First-principles data

## rock salt SnSe
DFT (PBEsol) results
V/N: 26.4 Å3/atom
experiment: volume 27.27 Å³/atom (diffraction)

## In3GaBi4 (Pmm2)
PBE+D4 results
V/N: 28.9 Å3/atom

## PdAuSn8 (C222)
MACE-MPA-0 (machine-learned potential) results
V/N: 25.4 Å3/atom

## ordered Ge0.5Si0.5O2 (Pmn21)
MACE-MPA-0 (machine-learned potential) results
V/N: 8.9 Å3/atom

## TiVN2 (Pmm2), (010)-plane biaxial strain: +1%
PET-MAD-S 1.6 (machine-learned potential) results
V/N: 9.3 Å3/atom

## L10 TiGa (P4/mmm), (001)-plane biaxial strain: +1.2%
DFT (PBE) results
V/N: 16.0 Å3/atom

## Al2AsN (Cm), -0.5% biaxial strain in the (010) plane
r2SCAN meta-GGA results
V/N: 15.5 Å3/atom

## Mo3NiC2 (P63/mmc)
DFT (PBE) results
V/N: 11.9 Å3/atom

## Ba2ZrSnO6 (Fm-3m)
DFT (PBEsol) results
V/N: 14.7 Å3/atom

## K2SeBr6 (Fm-3m)
r2SCAN meta-GGA results
V/N: 32.1 Å3/atom
experiment: volume 30.91 Å³/atom (diffraction)

## Mn5Pt2Pd3 (P2/m), (010)-plane biaxial strain: +2.4%
DFT (PBE) results
V/N: 15.6 Å3/atom

## LiAg2Ge (Fm-3m)
DFT (PBE) results
V/N: 16.6 Å3/atom
experiment: volume 15.82 Å³/atom (diffraction)

## YSc2InN4 (R3m)
PET-MAD-S 1.6+D3(BJ) (machine-learned potential) results
V/N: 12.3 Å3/atom

## Tl2CdSnTe4 (I-42m), uniaxial strain ε = -0.75% along [110]
DFT (PBE) results
V/N: 34.4 Å3/atom
experiment: unstrained Tl2CdSnTe4 (I-42m): volume 32.02 Å³/atom (175 K, diffraction)

## T′-La2CuO4, external pressure of 2 GPa
PET-OMat-S (machine-learned potential) results
V/N: 14.3 Å3/atom
experiment: La2CuO4 (Cmce) at ambient pressure: volume 13.63 Å³/atom (diffraction)

## ordered Sn0.75Si0.25S2 (R-3m)
DFT-LDA results
V/N: 21.3 Å3/atom

## InGa3N3Sb (Pmm2)
MACE-MPA-0 (machine-learned potential) results
V/N: 16.0 Å3/atom

## Cu2O (R-3m)
DFT (PBEsol) results
V/N: 20.2 Å3/atom
experiment: Cu2O (Pn-3m): volume 12.97 Å³/atom (diffraction)

## zinc blende CdTe (F-43m), (001)-plane biaxial strain: -1.5%
PET-OMAD-S (machine-learned potential) results
V/N: 33.9 Å3/atom
experiment: unstrained CdTe (F-43m): volume 34.01 Å³/atom (diffraction)

## TiC (P63/mmc)
MACE-MPA-0 (machine-learned potential) results
V/N: 12.1 Å3/atom
experiment: TiC (Fm-3m): volume 10.13 Å³/atom (diffraction)

## ordered GeS0.5Se0.5 (Pm), (001)-plane biaxial strain: +2%
DFT-LDA results
V/N: 21.1 Å3/atom

## cubic Na3Bi
PET-OMat-S (machine-learned potential) results
V/N: 28.7 Å3/atom

## Y3GaO6 (R3)
DFT (PBE) results
V/N: 13.4 Å3/atom

## RbCuTe (P4/nmm)
PBE+D3 results
V/N: 29.4 Å3/atom